ZnAu4In3 [P4/mmm] was studied in DFT-LDA (remark: doubtful: it includes the strain energy of another functional's geometry), where its formation enthalpy equals -0.12 eV/atom.
Within PET-OMat-S (machine-learned potential), Zn2N [Pnnm] is found to have a formation enthalpy of 0.28 eV/atom.
Within rVV10, Pt3Cr [Pm-3m] (lattice parameters set to CrAu3 values) is found to have a min. optical phonon freq. at Γ (imag. as negative) of 73.07 cm^-1.
Cu2RuV [P4/mmm] was studied in SOGGA, where its N(E) within ~0.2 eV of EF equals 0.763 states/eV per atom, its average vF equals 2.921 10⁵ m/s, its VRH shear modulus G equals 77.63 GPa, its Hill Young's modulus EH equals 209.1 GPa, its elastic modulus C11 equals 293.9 GPa and its elastic modulus C12 equals 243.2 GPa.
Within r2SCAN meta-GGA, Fe4VNb3Sb4 [P-43m] is found to have a mean atomic volume of 17.0 Å³ per atom.
Within r2SCAN+D3(BJ)-ATM, GaZn2Y3 [P4/mmm] is found to have a N(E) within ~0.2 eV of EF of 0.750 states/eV per atom.
lanthanum sesquioxide (La2O3) [Pnma] was studied in r2SCAN+D3(BJ)-ATM (remark: without LO-TO splitting), where its maximum zone-center phonon frequency (no LO-TO splitting) equals 536 cm^-1. In the lab, La2O3 (P-3m1) shows a highest zone-centre phonon of 408 cm⁻¹ (single crystal, Raman spectroscopy).
Within DFT (PBEsol), W2HfSi2C5 [P3m1] (on the lattice of W2TiSi2C5) is found to have a min. optical phonon freq. at Γ (imag. as negative) of -41.65 cm^-1.
Within DFT (PBEsol), LiScSTe [P3m1] (on the lattice of LiLuSTe) (remark: without LO-TO splitting) is found to have a maximum zone-center phonon frequency (no LO-TO splitting) of 350 cm^-1.
Within SevenNet-0 (machine-learned potential), ScY2MgN [P4/mmm] (remark: without LO-TO splitting) is found to have a maximum zone-center phonon frequency (no LO-TO splitting) of 291 cm^-1.
In2ScLuN4 [P2/m] was studied in mBJ, where its effective mass of electrons equals 0.39 m_0.
Within MACE-MPA-0 (machine-learned potential), NbTiHf2N4 [P3m1] is found to have a mean atomic volume of 10.9 Å³ per atom.
Within r2SCAN meta-GGA, antiperovskite InSc3N (uniaxial strain ε = -2% along [111]) (remark: without LO-TO splitting) is found to have a maximum zone-center phonon frequency (no LO-TO splitting) of 488 cm^-1.
AlGa4N4As [I-4m2] was studied in r2SCAN meta-GGA, where its min. optical phonon freq. at Γ (imag. as negative) equals 78.57 cm^-1.
MgAl2HfO6 [R3] was studied in MACE-MPA-0 (machine-learned potential) (remark: without LO-TO splitting), where its maximum zone-center phonon frequency (no LO-TO splitting) equals 691 cm^-1.
BaHfBi2 [R-3m] was studied in DFT (PBEsol), where its N(E) within ~0.2 eV of EF equals 0.249 states/eV per atom and its average vF equals 5.929 10⁵ m/s.